Simulation summary

Calculations on cubic potassium (space group No. 229) ([110] axis strained uniaxially by -2%) with PBE+D4 yield an average volume per atom of 71.0 A^3/atom. Experimentally, unstrained K (Im-3m) has a volume of 75.62 Å³/atom (diffraction).
Calculations on rhombohedral MgInAlO4 (space group No. 160) with PET-OMat-S (machine-learned potential) yield an average volume per atom of 11.5 A^3/atom.
With PET-OMAD-S (machine-learned potential), we obtain for orthorhombic indium(I) iodide (space group No. 63) (pressure: 3 GPa) an average volume per atom of 30.8 A^3/atom. Measurements on InI (Cmcm) at ambient pressure find a volume of 37.20 Å³/atom (diffraction).
Calculations on fcc copper (+1.6% isotropic strain within the (001) plane) with RPBE yield an average volume per atom of 12.5 A^3/atom. Experimentally, unstrained Cu (Fm-3m) has a volume of 11.49 Å³/atom (180 K, diffraction).